At the optB88-vdW level, ordered Sc0.5In0.5N [R-3m] shows a volume per atom of 12.2 Å³ per atom. At the DFT-PBE level, ordered Ga0.5Al0.5As0.5Sb0.5 [R3m] shows a lowest q = 0 optical phonon frequency ν_opt (minus sign if imaginary) of 52.17 cm-1. According to hybrid DFT (HSE06), ScGaO3 [R32] has a calculated band-gap energy of 5.41 eV. According to r²SCAN+D3(BJ), Na2CaH2Cl2 [P4/mmm] has a density of 1.655 g/cc, a mean nearest-neighbour distance of 2.515 Å, a unit-cell edge length a of 4.143 Å, a lattice parameter c of 9.292 Å and a mean Na-site bond distance (CN = 8) of 3.000 Å. At the PBE+U level, CaMn3Ni4O12 [Im-3] shows a largest on-site spin moment of 3.900 μB. At the DFT-PBE level, Rb2PtS2 [Immm] (-1.2% uniaxial strain along [100]) shows an effective mass of electrons of 0.69 mₑ. According to DFT-PBE, ZrHfMn [Imma] has a volume per atom of 18.5 Å³ per atom. At the SevenNet-l3i5 (machine-learned potential) level, Pb3MgSnS5 [I4mm] (+3% biaxial strain in the (100) plane) shows a strain energy E_s of 8.800 meV/atom and a mean in-plane stress σ_∥ (positive = tensile) of 1.626 GPa. At the DFT-PBEsol level, Pd3PtAl3Ge [R3] (+1.6% biaxial strain in the (0001) plane) shows a unit-cell edge length a of 7.022 Å, a lattice parameter c of 8.274 Å, a density of 9.416 g/cc, a mean nearest-neighbour distance of 2.558 Å, a smallest first-neighbour distance of palladium of 2.546 Å and a longest Pd bond length in the first coordination shell of 3.060 Å. According to r²SCAN+rVV10, Sn4SSeTe2 [Pm] (remark: doubtful) has an effective mass of electrons of 0.14 mₑ. According to DFT (LDA), LiPdAl2 [Fm-3m] has a lowest q = 0 optical phonon frequency ν_opt (minus sign if imaginary) of 202.1 cm-1. According to PBE+D3(BJ), CaSn2ZnO4 [I4mm] has an effective mass of electrons of 0.36 mₑ. At the GFN1-xTB (tight binding) level, ordered In0.5Ga0.25Al0.25N [Pm] shows a volume per atom of 14.7 Å³ per atom. According to DFT-PBE, beta-quartz silica (-2.25% uniaxial strain along [0001]) has a strain energy E_s of 2.152 meV/atom and a uniaxial stress σ (positive in tension) of -2.135 GPa. At the Tersoff (force field) level, GeSi2 [P-3m1] (+2.4% uniaxial strain along [1-100]) shows a lowest q = 0 optical phonon frequency ν_opt (minus sign if imaginary) of 109.8 cm-1. According to DFT-PBEsol, Pb3Si5C4 [P3m1] (on the lattice of Sn3Si5C4) has a mean nearest-neighbour distance of 2.037 Å and an avg. 1NN shell distance (Pb site) of 2.832 Å. At the MACE-MPA-0+D3(BJ) (machine-learned potential) level, ordered Ge0.5Si0.5O2 [Cmmm] (+1.12% shear strain between [001] and [100]) (remark: without LO-TO splitting) shows a top zone-centre optical mode of 879 cm-1. According to DFT-PBEsol, wurtzite gallium phosphide [P63mc] has a calculated E_g^dir of 1.290 eV. Measurements on GaP (wurtzite, P63mc) find a band gap of 2.13 eV (nanostructure, 4 K). At the MACE-MPA-0 (machine-learned potential) level, ZrNbNO3 [P21] shows a Voigt–Reuss–Hill shear modulus of 82.18 GPa, a Young's modulus (Voigt–Reuss–Hill average) of 213.4 GPa, a ν (Hill average) of 0.298, a longitudinal sound speed in the polycrystalline material of 7.041 km/s, an aggregate shear-wave velocity V_S of 3.776 km/s and a θ_D from elastic constants of 551.1 K. At the DFT (LDA) level, HFeO2 [Pmn21] shows an average DOS within approximately ±0.2 eV of the Fermi level of 0.504 states/eV per atom, a spin polarization near E_F of -99.35 % and a largest on-site spin moment of 0.908 μB. When HFeO2 (α (goethite), Pnma) is measured, the ordered moment is 4 μB (for Fe). According to DFT-PBE, CaBi2O6 [P42/mnm] has a volume per atom of 14.8 Å³ per atom. According to DFT (r2SCAN), rhombohedral bismuth ferrite (at 10 GPa) has a magnetic moment of 0.00 μB per atom. When BiFeO3 (perovskite) is measured, the saturation moment per atom is 0.01 μB (in a saturating field, 5 K, weak ferromagnetism of canted antiferromagnet, epitaxial film, SQUID magnetometry). At the AM05 level, Re2Al [I4/mmm] shows an ab-plane ρ × λ of 11.13 10⁻¹⁶ Ω m² and an out-of-plane (c-axis) ρλ product of 13.80 10⁻¹⁶ Ω m². According to SevenNet-l3i5 (machine-learned potential), ScAuZr2O6 [I-42m] has an enthalpy of formation of -2.56 eV atom⁻¹. At the MACE-MPA-0 (machine-learned potential) level, Cd3Hg3S5Se [P3m1] shows an elastic tensor component C44 of 12.12 GPa, a ν (Hill average) of 0.366, a longitudinal sound speed in the polycrystalline material of 3.340 km/s, an aggregate shear-wave velocity V_S of 1.534 km/s and a θ_D from elastic constants of 170.8 K. At the DFT-PBEsol level, Bi2Al4O9 [Pbam] (-2% biaxial strain in the (001) plane) shows a unit-cell edge length a of 7.537 Å, a b-axis lattice constant of 7.986 Å, a lattice parameter c of 5.777 Å, a density of 6.397 g/cc, a mean nearest-neighbour distance of 1.852 Å and a smallest first-neighbour distance of oxygen of 1.737 Å. Measurements on Bi2Al4O9 (Pbam) find a = 7.72, b = 8.108, c = 5.703 Å (rotating-crystal X-ray diffraction, on the paper's own axes). Measurements on unstrained Bi2Al4O9 (Pbam) find a density of 6.12 g/cm³. At the MACE-MPA-0 (machine-learned potential) level, ordered In0.5Al0.5As0.875Sb0.125 [Pm] (+1% biaxial strain in the (001) plane) shows a volume per atom of 27.2 Å³ per atom. At the MACE-MPA-0 (machine-learned potential) level, CrMoN2 [P-6m2] (remark: not the ground state; without LO-TO splitting) shows a top zone-centre optical mode of 471 cm-1. According to PBEsol+U, Ag2S (silver sulfide) [Cmcm] (remark: doubtful: it relaxed to a cell whose proportions differ from the given one's by over 8%) has a Voigt–Reuss–Hill shear modulus of 9.41 GPa, a Young's modulus (Voigt–Reuss–Hill average) of 25.76 GPa, a ν (Hill average) of 0.368, a longitudinal sound speed in the polycrystalline material of 2.529 km/s and an aggregate shear-wave velocity V_S of 1.155 km/s. According to DFT (LDA), antiperovskite Mn3GaC has a magnetic moment of 0.83 μB per atom. When it is measured, the saturation moment per atom is 0.6622 μB (powder, in a saturating field, 4.2 K, high-field magnetisation). According to DFT-PBEsol, MnCoPtNi [Pmmm] (-1.5% biaxial strain in the (100) plane) has a unit-cell edge length a of 3.640 Å, a b-axis lattice constant of 3.562 Å, a lattice parameter c of 3.624 Å, a density of 12.99 g/cc, a mean nearest-neighbour distance of 2.541 Å and a smallest first-neighbour distance of platinum of 2.541 Å. At the WC level, ZrTiVN3 [P3m1] (-2% biaxial strain in the (11-20) plane) shows an average DOS within approximately ±0.2 eV of the Fermi level of 0.486 states/eV per atom.